formula & space group & system & functional & remark & result & experimental value \\
\hline
In5Ga3O12 & P1 & -1% biaxial strain in the (001) plane & PBE & - & lattice constant a 5.319 Å; lattice constant b 5.431 Å; lattice constant c 7.960 Å; density 7.043 g/cm³; mean distance to the nearest neighbour 2.033 Å; shortest distance from In to its first shell of neighbours 2.125 Å & - \\
Ag3Zn3InSn & No. 6 & - & SevenNet-0 (machine-learned potential) & - & volume 19 Å³/atom & - \\
ScP & No. 194 & keeping the TiP lattice & PBEsol & - & calculated band gap 0.0 eV & unstrained ScP (Fm-3m): band gap 1.1 eV \\
Sr2MnAs2 & No. 63 & - & PBE & - & magnetic moment 0.0 μB/atom & - \\
Cd3AsSb & No. 67 & - & PET-MAD-S 1.6 (machine-learned potential) & - & formation energy 0.0 eV/atom & - \\
SnSi5C3Ge3 & No. 156 & -0.5% axial strain in the [0001] direction & PBE & - & volume 17 Å³/atom & - \\
Ti2N2O & No. 36 & - & r2SCAN & doubtful & hole mass (harmonic mean over directions) 2.034 m_e & - \\
In3GaO6 & R3 & +2.4% biaxial strain in the (11-20) plane & r2SCAN+rVV10 & doubtful & hole mass (harmonic mean over directions) 3.166 m_e & - \\
NbWCN & P3m1 & - & r2SCAN & - & calculated band gap 0.0 eV & - \\
LiBTe2 & No. 160 & - & MACE-MPA-0 (machine-learned potential) & - & lowest optical phonon at the zone centre (negative if imaginary) 45.47 cm⁻¹ & - \\
Hg2SeTe & No. 115 & - & PET-OMAD-S (machine-learned potential) & - & bulk modulus 45 GPa & - \\
cubic Na2S & - & - & LDA & - & volume 22 Å³/atom & volume 23.39 Å³/atom (diffraction) \\